Computed values

Q: What does hybrid DFT (HSE06) give for Cs$_{2}$BaCd$_{2}$S$_{4}$ [C2/m]?
A: The volume is 32.8 Å³ per atom.

Task: estimate the DFT (r2SCAN) result for BaPbCu$_{4}$O$_{4}$ [I$\bar{4}$m2].
Answer: volume 15.8 Å³ per atom

Task: estimate the HISS result for Y4Sn3Si5 [C2].
Answer: volume 22.7 Å³ per atom

Task: estimate the MACE-MPA-0 (machine-learned potential) result for BaSr$_{4}$Ca$_{8}$ [C2/m].
Answer: volume 47.5 Å³ per atom

Q: What does DFT (r2SCAN) give for LaCO [C2/m]?
A: The volume is 17.2 Å³ per atom.

Q: What does hybrid DFT (HSE06) give for RbLiZnO$_{2}$ [I$\bar{4}$m2]?
A: The volume is 14.2 Å³ per atom.

Q: What does MS2 give for rock-salt SnSe [Fm-3m]?
A: The volume is 26.6 Å³ per atom.
Measurements on it find a volume of 27.27 Å³/atom (diffraction).

Q: What does DFT (r2SCAN) give for CrSi [P4/nmm]?
A: The volume is 11.6 Å³ per atom.
Experimentally, CrSi (P213) has a volume of 12.33 Å³/atom (diffraction).

Q: What does DFT (r2SCAN) give for Hg$_{2}$AlIn$_{7}$Sb$_{8}$Te$_{2}$ [Pm]?
A: The volume is 34.7 Å³ per atom.

Q: What does MACE-MPA-0 (machine-learned potential) give for Pb$_{2}$CrReO$_{6}$ [Fm$\bar{3}$m]?
A: The volume is 12.9 Å³ per atom.

Task: estimate the DFT (r2SCAN) result for Pb$_{2}$Sn$_{2}$MgCdSe$_{6}$ [C2].
Answer: volume 26.4 Å³ per atom

Q: What does DFT (LDA) give for ZrTiCo$_{2}$Ni$_{12}$ [I4/mmm]?
A: The volume is 10.8 Å³ per atom.